LaPt2Si2 (P4/nmm, No. 129); DFT (PBE); lattice constant a: 4.330 Å; lattice constant c: 9.906 Å; density: 10.46 g/cm³; mean distance to the nearest neighbour: 2.635 Å; shortest distance between two atoms: 2.470 Å; vs expt.: a = 4.282, c = 9.827 Å (CaBe2Ge2-type tetragonal, powder X-ray diffraction)
ordered Zr0.5Ti0.5N (P4/mmm, No. 123), O_N (next to 4 Ti and 2 Zr), 12.5% O doping; DFT (PBE); lattice constant a: 3.166 Å; lattice constant c: 4.432 Å; mean distance from the doped site to its 6 nearest neighbours: 2.347 Å; change in volume per atom: 0.774 %
fergusonite LaNbO4 (C2/c); DFT (PBEsol); lattice constant a: 7.248 Å; lattice constant b: 11.43 Å; lattice constant c: 5.158 Å; density: 6.022 g/cm³; mean distance to the nearest neighbour: 1.974 Å; β of the conventional cell: 130.2 °; vs expt.: a = 5.558, b = 11.529, c = 5.201 Å (monoclinic fergusonite, 300 K, I2/a setting, powder XRD, on the paper's own axes), density 5.906 g/cm³ (monoclinic, powder, X-ray density, XRD unit cell)
Sn (P6_3/mmc, No. 194), P_Sn (site 1 of 2), 12.5% P doping; DFT (PBEsol); lattice constant a: 4.593 Å; lattice constant c: 14.30 Å; mean distance from the doped site to its 4 nearest neighbours: 2.649 Å; change in volume per atom: -6.215 %